Calculated properties

At the r2SCAN+U level, V3O4F2 (space group #4) shows a hole effective mass along the b axis of 6.2 mₑ, an effective mass of holes in the [10−1] direction of 6.3 mₑ and a hole effective mass at 17° from [101] of 22 mₑ.
According to r2SCAN+rVV10, arsenic monosulfide (AsS) (space group #12) has a hole effective mass at 25 degrees from the crystallographic c direction of 0.37 mₑ, a hole effective mass at 15° from [101] of 0.54 mₑ and a hole effective mass along the b axis of 2.0 mₑ.
At the r2SCAN+rVV10 level, C20H15NO (space group #2) shows a hole effective mass at 12° from [1−1−1] of 8.0 mₑ and a hole effective mass mh* at 17° from [100] of 15 mₑ.
At the DFT-r2SCAN level, Sr2SiS8O28 (space group #14) shows a hole effective mass along [100] of 4.3 mₑ.
According to r2SCAN+U, BaCr2Se4O12 (space group #2) has a hole effective mass at 3° from the b axis of 4.3 mₑ, a hole effective mass at 9° from [10−1] of 8.5 mₑ and a hole effective mass at 14° from [101] of 27 mₑ.
At the r2SCAN+rVV10 level, OsNaBr5 (space group #15) shows a hole effective mass at 7° from [10−1] of 1.6 mₑ, an effective mass of holes in the [101] direction of 3.5 mₑ and a hole effective mass along the b axis of 4.7 mₑ.
At the DFT-r2SCAN level, Ba2CaB2O6 (space group #12) shows a hole effective mass along the b axis of 1.7 mₑ, a hole effective mass mh* at 3° from [100] of 3.8 mₑ and a m* of holes at 3° from the normal to (001) of 30 mₑ.
According to DFT-r2SCAN, ZnNa2Si3O8 (space group #4) has a hole effective mass along the b axis of 1.8 mₑ and a hole effective mass at 19 degrees from the crystallographic c direction of 26 mₑ.
According to r2SCAN+rVV10, KAgAuBr6 (space group P1) has a hole effective mass at 6° from [011] of 1.9 mₑ, a hole effective mass at 11° from [110] of 4.5 mₑ and a hole effective mass at 10° from [1−11] of 37 mₑ.
According to DFT-r2SCAN, SrPuP2O8 (space group #12) has a hole effective mass along the b axis of 8.8 mₑ, a mh* (⊥ bc plane) of 9.3 mₑ and a hole mass parallel to the c-axis of 46 mₑ.
According to r2SCAN+rVV10, AgSeO3 (space group #12) has a m* of holes at 10° from the normal to (001) of 1.6 mₑ, a hole effective mass along the b axis of 6.0 mₑ and a hole effective mass mh* at 10° from [100] of 9.4 mₑ.
At the r2SCAN+rVV10 level, cesium hydroxide (CsOH) (space group #11) shows a hole effective mass along the b axis of 1.6 mₑ, a hole effective mass mh* at 5° from [100] of 2.2 mₑ and a m* of holes at 5° from the normal to (001) of 6.4 mₑ.
According to r2SCAN+U, Ca4Ti4O11 (space group P1) has a hole effective mass at 12 degrees from the direction perpendicular to the bc plane of 5.2 mₑ, a hole effective mass along the b axis of 14 mₑ and a hole effective mass at 12 degrees from the crystallographic c direction of 20 mₑ.
According to DFT-r2SCAN, LiRb2PO4 (space group #36) has a hole effective mass along [100] of 2.4 mₑ and a hole mass parallel to the c-axis of 10 mₑ.
At the r2SCAN+rVV10 level, Al2BaAs2 (space group #14) shows a m* of holes at 11° from the normal to (001) of 0.59 mₑ, a hole effective mass along the b axis of 0.71 mₑ and a hole effective mass mh* at 11° from [100] of 1.1 mₑ.
At the DFT-r2SCAN level, MgK2H2F2 (space group #139) shows a basal-plane hole effective mass of 0.96 mₑ.
According to DFT-r2SCAN, RhBaSbO6 (space group #149) has a basal-plane hole effective mass of 2.3 mₑ.
According to r2SCAN+rVV10, CuC10N2H8Br4 (space group #2) has a hole effective mass mh* at 20° from [100] of 16 mₑ and a hole effective mass at 14° from [101] of 24 mₑ.
According to r2SCAN+rVV10, Zr6CI14 (space group Cmce) has a hole effective mass along [100] of 1.7 mₑ, a hole mass parallel to the c-axis of 1.9 mₑ and a hole effective mass along the b axis of 13 mₑ.
At the r2SCAN+U level, InVP2O8 (space group #12) shows a hole effective mass at 5 degrees from the direction perpendicular to the bc plane of 8.7 mₑ and a hole effective mass along the b axis of 18 mₑ.
According to r2SCAN+U, Cs3Rb3ZnCoO5 (space group Cm) has a hole effective mass at 5° from [101] of 30 mₑ and a hole effective mass at 3° from [10−1] of 39 mₑ.
At the r2SCAN+U level, Ba4ScU3O12 (space group C2/m) shows a hole effective mass along the b axis of 8.8 mₑ and a hole effective mass along [100] of 11 mₑ.
According to r2SCAN+rVV10, C22H24Eu2O16 (space group #2) has a hole effective mass mh* at 6° from [100] of 8.0 mₑ and a m* of holes at 10° from the normal to (001) of 23 mₑ.
At the r2SCAN+rVV10 level, C21H16OS (space group P-1) shows a hole effective mass mh* at 6° from [100] of 2.3 mₑ and a hole effective mass at 18° from the b axis of 11 mₑ.
According to r2SCAN+U, Mo4Co5Na2O16Cl4 (space group #2) has a hole effective mass at 3° from [1−10] of 3.2 mₑ, a hole effective mass at 25° from [110] of 3.5 mₑ and a hole effective mass at 5 degrees from the crystallographic c direction of 5.5 mₑ.
At the r2SCAN+rVV10 level, C14H20CaO2 (space group Fdd2) shows a hole effective mass along [100] of 30 mₑ.
According to r2SCAN+rVV10, RbCdRhCl6 (space group P312) has a basal-plane hole effective mass of 6.4 mₑ and a hole mass parallel to the c-axis of 14 mₑ.
According to r2SCAN+U, Mn3VP4O16 (space group #6) has a hole effective mass along the b axis of 6.4 mₑ, a hole effective mass mh* at 8° from [100] of 14 mₑ and a m* of holes at 8° from the normal to (001) of 30 mₑ.
At the DFT-r2SCAN level, Y2OSe2 (space group #72) shows a hole mass parallel to the c-axis of 0.24 mₑ, a hole effective mass along the b axis of 0.80 mₑ and a hole effective mass along [100] of 0.98 mₑ.
According to DFT-r2SCAN, Al2(HPO3)3·4H2O (space group #4) has a hole effective mass along the b axis of 12 mₑ and a hole effective mass at 2° from [101] of 12 mₑ.
In the lab, CsPbBr3 (Pnma) shows a hole mass of 0.24 m_e (single crystal, angle-resolved photoelectron spectroscopy) and a hole mass of 0.26 m_e (angle-resolved photoelectron spectroscopy). At the r2SCAN+rVV10 level, beta-cesium lead bromide shows a basal-plane hole effective mass of 0.27 mₑ and a hole mass parallel to the c-axis of 0.22 mₑ.
At the r2SCAN+rVV10 level, C10H4ClMnO4S (space group #2) shows a hole effective mass at 3° from [10−1] of 2.3 mₑ and a hole effective mass at 5° from [101] of 22 mₑ.